Computed values

1. ordered Mg2Sn0.5Ge0.5 (space group #123): revPBE calculated gap between filled and empty levels 0.000 eV
2. PdNi3, slab cut parallel to the (110) plane, ~8 Å thick ({111} of the parent cubic lattice): PBE net moment 0.61 μB/atom
3. ordered Mg0.1Cd0.1Zn0.8Se (space group #6): PET-OMAD-S (machine-learned potential) energy of formation -0.70 eV/atom
4. ordered MoS1.5Se0.5 (space group #187), chlorine incorporated on the selenium sublattice, 1 out of 6: GFN1-xTB (tight binding) (remark: doubtful: it relaxed to a cell whose proportions differ from the given one's by over 8%) calculated widest gap near the Fermi level 0.671 eV, calculated gap between filled and empty levels 0.000 eV; vs measured: MoS1.5Se0.5 (alloy, P63/mmc): optical gap 1.79 eV (1 layer, photoluminescence)
5. Al3B5N8 (space group #8), sulfur incorporated on the nitrogen sublattice (site 4 of 6), 1 out of 16: r²SCAN net spin moment of the cell 1 μB, largest spin moment on one atom 0.234 μB
6. Ni3In2Sb2, (001) film, about 10 Å thick (on the ordered crystal's own axes), with Au for the outermost Ni: PW91 (remark: doubtful: the average over energy may be far from the value at the Fermi level itself, and can even change the other way) density of states within about 0.2 eV of the Fermi level 0.539 states/eV per atom
7. (110) cubic zinc sulfide surface, d_slab = 9.5 Å: PBE0@PBE calculated smallest direct gap 4.287 eV; vs measured: bulk ZnS (cubic, F-43m): band gap 3.67 eV (298 K)
8. MgCoO2 (space group #7), neutral interstitial magnesium, cell size N_atoms = 32: r²SCAN net spin moment of the cell 0.000 μB, largest spin moment on one atom 2.354 μB